DFT results

rSCAN predicts that RhAsP (space group P2$_1$) has a mean electron mass of 1.60 m_e.
DFT-PBEsol predicts that the (010) surface of Y6RuRh5 (space group Cmmm) (7.2 Å film) has a calculated band gap of 0.00 eV.
optB88-vdW predicts that Ge replacing Te in 1T-platinum ditelluride (1 in every 18 substituted) has a density of states within about 0.4 eV of the Fermi level of 0.363 states/eV per atom.
DFT-PBEsol predicts that P replacing Se (site 3 of 5) in Cd$_6$Se$_5$Te (space group Pm) (1 in every 10 substituted) (remark: doubtful) has a net spin moment of the cell of 0.336 μB and a largest spin moment on one atom of 0.066 μB.
DFT (LDA) gives Ta$_3$WTi$_2$C$_6$ (space group P$\bar{1}$) a density of states within about 0.4 eV of the Fermi level of 0.343 states/eV per atom.
DFT-PBEsol gives Ca substituting for Sr in SrMg6Al2 (space group P4/mmm) (1 in 4) a density of states within about 0.4 eV of the Fermi level of 0.432 states/eV per atom.
DFT-HSE06 predicts that Ba$_2$HgO$_2$Br$_2$ (space group C2/m) has a calculated band gap of 4.92 eV.
DFT-HSE06 gives Zr replacing Ta in TaW$_7$ (space group Pm$\bar{3}$) (1 in every 8 substituted) a substitution energy of 1.40 eV.
DFT-HSE06 gives As replacing Sb in EuMg$_2$Sb$_2$ (space group P$\bar{3}$m1) (25% As doping) a density of states within about 0.4 eV of the Fermi level of 0.004 states/eV per atom, a net spin moment of the cell of 14 μB and a largest spin moment on one atom of 6.996 μB.
HSE03 gives a (100)-oriented surface of ordered CdSe$_{0.8}$Te$_{0.2}$ (space group I$\bar{4}$) (film thickness 14.6 Å) a calculated band gap of 1.33 eV. Experiment gives CdSe0.8Te0.2 (alloy, P63mc) a band gap of 1.56 eV (film, optical absorption).
r2SCAN+D3(BJ)-ATM gives Te replacing Br in a sheet of NbS$_2$Br$_2$ (1 in every 12 substituted) (remark: doubtful: it includes the strain energy of another functional's geometry) a substitution energy of 2.11 eV.
SG4 predicts that a (11$\bar{2}$0)-oriented surface of MgLaCu$_2$Ga$_2$ (space group P$\bar{3}$m1) (film thickness 8.5 Å) has a calculated band gap of 0.00 eV.
DFT-r2SCAN gives a (100) film of Ca2Pd2Bi (about 8 Å thick (on the ordered crystal's own axes), with Ba for the outermost Ca) a work function of 1.87 eV.
DFT-r2SCAN predicts that Se replacing Te in ordered Cd$_{0.75}$Hg$_{0.25}$Te (space group I$\bar{4}$2m) (1 in every 16 substituted) has a calculated widest gap near the Fermi level of 0.681 eV and a calculated gap between filled and empty levels of 0.681 eV. In the lab, Cd0.75Hg0.25Te (alloy, F-43m) shows an optical gap of 1.03 eV (film, electrodeposited, annealed at 300 C, optical absorption).
optB88-vdW gives a (100) film of Nb8V2Mo (about 8 Å thick (on the ordered crystal's own axes), with Ta for the outermost V) a work function of 4.12 eV.
DFT-r2SCAN gives the (10-10) surface of AuCoO2 (space group R-3m) (8.3 Å film) a surface energy of 1.94 J/m2.
r2SCAN+D3(BJ) predicts that Bi replacing S in tellurium disulfide (space group C2) (1 in every 16 substituted) has a substitution energy of 0.38 eV.
DFT-r2SCAN predicts that Ge replacing P (site 3 of 10) in SrSi$_7$P$_{10}$ (space group P1) (1 in every 20 substituted) has a lattice constant a of 6.196 Å, a lattice constant b of 8.051 Å, a lattice constant c of 8.261 Å, a mean distance from the doped site to its 3 nearest neighbours of 2.364 Å and a change in volume per atom of 0.943 %.
PET-OMAD-S (machine-learned potential) gives a neutral Ge interstitial in CaLaAuGe (space group F-43m) (32-atom cell, from the pure elements) (remark: doubtful) a defect formation energy of 1.21 eV.
MACE-MPA-0 (machine-learned potential) gives V$_9$Te$_2$Se$_6$ (space group P1) an energy of formation of -0.54 eV/atom.
DFT-r2SCAN gives a neutral Fe vacancy in Ca$_3$FeN$_3$ (space group P6$_3$/m) (28 atoms/cell) (remark: doubtful) a density of states within about 0.4 eV of the Fermi level of 0.196 states/eV per atom, a spin polarisation near the Fermi level of 58.95 % and a net spin moment of the cell of 0.210 μB.
DFT-r2SCAN predicts that Ag$_8$InGa$_2$ (space group Cm) has a density of states within about 0.4 eV of the Fermi level of 0.274 states/eV per atom and an energy of mixing from Ag8In3 and Ag8Ga3 in the C2/m structure of 3.816 meV/atom.
rev-vdW-DF2 gives a (100)-oriented surface of Ca$_3$Ag$_2$Zn (space group Cmmm) (film thickness 12.8 Å) (remark: doubtful: it includes the strain energy of another functional's geometry) a surface energy of 0.75 J/m2.
DFT-HSE06 predicts that BaLuCuS$_3$ (space group Cmcm) has a median energy of the optical transitions of 6.623 eV.
r2SCAN+SOC gives Al replacing Si in HfRh$_4$Zn$_2$Si (space group P4/mmm) (1 in every 4 substituted) (remark: doubtful: it includes the strain energy of another functional's geometry) a substitution energy of -0.70 eV.
DFT-PBEsol predicts that a (10$\bar{1}$0)-oriented surface of Sr$_3$AuIn$_3$Ge$_2$ (space group P$\bar{6}$2m) (film thickness 19.6 Å) has a work function of 2.83 eV.
r2SCAN+rVV10 gives neutral antisite Al on the Co sublattice in RuCoAl (space group F$\bar{4}$3m) (24 atoms/cell) a density of states within about 0.4 eV of the Fermi level of 0.596 states/eV per atom, a spin polarisation near the Fermi level of -36.03 %, a net spin moment of the cell of 18.89 μB and a largest spin moment on one atom of 2.052 μB.
DFT (LDA) gives rock-salt LuS (space group Fm-3m) a density of states within about 0.4 eV of the Fermi level of 0.395 states/eV per atom.
DFT-r2SCAN predicts that Br replacing F in SrCuSF (space group P4/nmm) (1 in every 8 substituted) has a lattice constant a of 4.002 Å, a lattice constant c of 8.798 Å, a mean distance from the doped site to its 4 nearest neighbours of 2.779 Å and a change in volume per atom of 5.064 %.
optB88-vdW predicts that neutral antisite Al on the Sb sublattice (next to 4 Al) in Ga$_2$Al$_4$P$_3$Sb$_3$ (space group Pm) (48-atom cell, chemical potentials of the pure elements) (remark: doubtful: it includes the strain energy of another functional's geometry) has a defect formation energy of 1.60 eV.
DFT (LDA) gives C49 HfSi2 (space group Cmcm) a density of states within about 0.4 eV of the Fermi level of 0.273 states/eV per atom.
vdW-DF2 gives Ga substituting for Zn in Ca2Cu4ZnGe3 (space group P-4m2) (1 in 4) (remark: doubtful: it includes the strain energy of another functional's geometry) a substitution energy of -0.01 eV.